DFT results

Task: estimate the DFT-r2SCAN result for caesium hexafluorobismuthate [R3̄, rhombohedral].
Answer: B0 14 GPa

Q: What does B3LYP give for In₈TiSi₇O₂₈ [Cm, monoclinic] (no spin)?
A: The calculated electronic band gap is 4.81 eV.

Q: What does DFT-r2SCAN give for ScZr₄N₅ [I4/m, tetragonal]?
A: The elongation ratio of the Wulff shape is 1, the Wulff shape flatness is 1, the mean surface energy of the equilibrium morphology is 1.585 J m⁻², the nanoparticle formation energy (size 5 nm) is -1.833 eV atom⁻¹ and the sphericity Ψ of the equilibrium particle shape is 0.81.

Task: estimate the r2SCAN+rVV10 result for AgAuTeSe₃ [P2₁/m, monoclinic].
Answer: shear modulus 19 GPa and E 48 GPa

Task: estimate the DFT-r2SCAN result for Y₂Rh₉B₆ [P6/mmm, hexagonal].
Answer: atomic volume 13.5 Å^3/atom

Q: What does r2SCAN+rVV10 give for weberite calcium pyroantimonate?
A: The atomic volume is 12.6 Å^3/atom.
In experiments on Ca2Sb2O7 (Fd-3m), the volume is 12.27 Å³/atom (diffraction).

Q: What does DFT-r2SCAN give for the (001) surface of Cu2PSe3 [C2/m] (slab: large)?
A: The H adsorption energy (r2SCAN) is 0.615 eV.

Q: What does r2SCAN+rVV10 give for Ag₂HgSiSe₃S(001) surface [Cm, monoclinic]?
A: The surface energy γ is 0.38 J m⁻².

Task: estimate the DFT-r2SCAN result for Fe7Os [Im-3m].
Answer: formation energy E_f of the most favorable swap defect between two different elements -0.25 eV

Q: What does DFT-r2SCAN give for Co₅Ga(100) surface [C2/m, monoclinic]?
A: The electron work function is 4.65 eV.

Q: What does r2SCANh give for AgPb₁₅Zr₁₆O₄₈ [R3, rhombohedral]?
A: The magnetic moment is 0.00 Bohr magnetons per atom.

Task: estimate the DFT-r2SCAN result for cesium hexafluoroniobate(V) [R3̄, rhombohedral].
Answer: formation energy -3.43 eV atom⁻¹

Q: What does DFT-r2SCAN give for a neutral Se vacancy in CuMg2AlSe4 [I-42m] (Se-rich)?
A: The formation energy is 3.92 eV.

Q: What does r2SCANh give for Sr₂₄TaW₇O₄₈ [P1̄, triclinic]?
A: The calculated density is 6.31 g/cm3 and the energy above the convex hull of competing phases is 13 meV per atom.

Q: What does DFT-r2SCAN give for GdDy₃Ni₄ [Pm, monoclinic] (remark: 4f moments left out; the magnetic order is undecided)?
A: The magnetic moment is 0.94 Bohr magnetons per atom.

Q: What does DFT-HSE06 give for PrScO3 [Pnma]?
A: The atomic volume is 13.1 Å^3/atom.
When it is measured, the volume is 13.01 Å³/atom (298 K, diffraction).

Task: estimate the r2SCAN+rVV10 result for Zr₃Pd₄(101̄0) surface [R3̄, rhombohedral].
Answer: electron work function 3.83 eV

Task: estimate the r2SCAN+rVV10 result for PrIrI [P3̄m1, trigonal].
Answer: E_exfol 14.13 meV Å⁻²

Q: What does the study of doping limits (r2SCAN, against HSE06's band edges) give for Mg2CdS3 [Cmc21]?
A: The E_pin(p-type) − E_VBM is 0.32 eV, the depth of the n-type pinning level below the bottom of the conduction band is -0.17 eV and the larger of the n-type and p-type doping limits is 0.32 eV.

Task: estimate the DFT-HSE06 result for La₈Ga₇SbO₂₄ [P1̄, triclinic].
Answer: magnetic moment 0.00 Bohr magnetons per atom

Task: estimate the DFT-r2SCAN result for Hf₅Hg₃(001) surface [P4/mmm, tetragonal].
Answer: surface energy γ 1.46 J m⁻²

Task: estimate the DFT-r2SCAN result for divanadium nitride [P4₂/mnm, tetragonal].
Answer: formation energy -1.00 eV atom⁻¹
Measurements on V2N (P-31m) find a formation enthalpy of -264.5 kJ/mol, or -0.9138 eV/atom (298 K).

Q: What does r2SCAN+rVV10 give for Ba₂Pd₁₂Bi₇ [P3̄, trigonal]?
A: The formation energy is -0.44 eV atom⁻¹.

Task: estimate the DFT-r2SCAN result for VBe₈Sn₇As₁₆ [I4̄, tetragonal].
Answer: magnetic moment 0.00 Bohr magnetons per atom

Task: estimate the DFT-r2SCAN result for Sc₆Se₅(101̄) surface [C2/m, monoclinic].
Answer: molecular NH₃ adsorption energy (DFT, r2SCAN) -0.96 eV

Task: estimate the rev-vdW-DF2 result for BiOS [I4/mmm].
Answer: formation energy -0.90 eV atom⁻¹

Q: What does DFT-r2SCAN give for Zr₄Ir₂N [Fd3̄m, cubic]?
A: The shear modulus is 80 GPa and the E is 211 GPa.

Q: What does DFT-r2SCAN give for Hg₂OS [I4̄2d, tetragonal]?
A: The B0 is 74 GPa.

Q: What does DFT-HSE06 give for BaY2O4 [Pnma]?
A: The calculated smallest direct gap is 4.85 eV, the calculated density is 5.81 g/cm3 and the energy above the convex hull of competing phases is -19 meV per atom.

Q: What does r2SCAN+U give for AlWO₄ [C2/m, monoclinic]?
A: The calculated density is 7.67 g/cm3 and the energy above the convex hull of competing phases is -18 meV per atom.
In the lab, it shows a density of 7.69 g/cm³ (single crystal).

Q: What does revTPSS give for FeCo5 [Cmmm]?
A: The atomic volume is 10.6 Å^3/atom.

Task: estimate the DFT-r2SCAN result for Dy3Sc2S7 [C2/m].
Answer: elongation ratio of the Wulff shape 1.04, Wulff shape flatness 1.047, fraction of the Wulff shape covered by the predominant {hkl} family 43 %, mean surface energy of the equilibrium morphology 0.71 J m⁻², nanoparticle formation energy (size 5 nm) -2.206 eV atom⁻¹ and sphericity Ψ of the equilibrium particle shape 0.90